First-principles data

Within PET-OMAD-S+D3(BJ) (machine-learned potential), WMo3S3Se5 (space group P3m1) is found to have a volume of 18 Å³ per atom.
Ti3HfCN3 (space group R3m) ((0001) plane strained biaxially by -1%) was studied in optB88-vdW, where its volume equals 10 Å³ per atom.
hcp palladium was studied in DFT (PBE), where its volume equals 15 Å³ per atom. Measurements on Pd (Fm-3m) find a volume of 14.71 Å³/atom (diffraction).
Ga3AlN4 (space group Cmmm) was studied in PET-MAD-S 1.6 (machine-learned potential), where its volume equals 9 Å³ per atom.
Nb2Mo2SSe7 (space group P3m1) ((0001) plane strained biaxially by +0.5%) was studied in GFN1-xTB (tight binding), where its volume equals 19 Å³ per atom.
Within PET-OMAD-S (machine-learned potential), Ca2SrP2O8 (space group R-3m) is found to have a volume of 12 Å³ per atom.
Within DFT (PBEsol), CaCu5 (space group P6/mmm) (+1% biaxial strain in the (11-20) plane) is found to have a volume of 15 Å³ per atom.
Within DFT (PBE), manganese(II) sulfide (MnS) (space group R-3m) ((0001) plane strained biaxially by -0.75%) is found to have a volume of 17 Å³ per atom. When unstrained MnS (F-43m) is measured, the volume is 21.95 Å³/atom (diffraction).
MnFe2Ni3 (space group P4/mmm) (-1% biaxial strain in the (001) plane) was studied in DFT-LDA, where its volume equals 10 Å³ per atom.
As3Fe2AlO9 (space group Cmmm) was studied in PET-OMat-S (machine-learned potential) (remark: doubtful: it relaxed to a cell whose proportions differ from the given one's by over 8%), where its volume equals 12 Å³ per atom.
HgZnSiTe4 (space group I-4) was studied in PW91, where its volume equals 33 Å³ per atom.
Ru4GeSi3 (space group R3) was studied in SevenNet-0 (machine-learned potential), where its volume equals 14 Å³ per atom.
Within DFT (PBE), WMo2 (space group Fmmm) ((001) plane strained biaxially by +1.5%) is found to have a volume of 16 Å³ per atom.
Within DFT (PBEsol), FeNi (space group Pm-3m) is found to have a volume of 11 Å³ per atom. Measurements on FeNi (P4/mmm) find a volume of 11.49 Å³/atom (diffraction).
Cd6S3Se2Te (space group P31m) was studied in DFT (PBE), where its volume equals 29 Å³ per atom.
Within DFT (PBEsol), VMo2N3 (space group P-6m2) is found to have a volume of 9 Å³ per atom.
Within DFT (PBEsol), GeSi3C3Sn (space group C2) is found to have a volume of 14 Å³ per atom.
Within r2SCAN meta-GGA, InGa3As2Sb2 (space group P3m1) ((0001) plane strained biaxially by +2.4%) is found to have a volume of 28 Å³ per atom.
Within SevenNet-0 (machine-learned potential), ScInO3 (space group R32) is found to have a volume of 13 Å³ per atom.
Within MACE-MPA-0+D3(BJ) (machine-learned potential), cesium tellurium iodide (Cs2TeI6) (space group Fm-3m) is found to have a volume of 45 Å³ per atom.
BiNbSe4 (space group P-6m2) ((0001) plane strained biaxially by -1.2%) was studied in PBE+D3(BJ), where its volume equals 24 Å³ per atom.
Within PW91, Nb3W3PtAl (space group R3) is found to have a volume of 17 Å³ per atom.
Within DFT (PBE), SnGeSi2O8 (space group Immm) is found to have a volume of 10 Å³ per atom.
Within PET-OMat-S (machine-learned potential), Ga2Al3PSb4 (space group R3m) ((0001) plane strained biaxially by +2%) is found to have a volume of 29 Å³ per atom.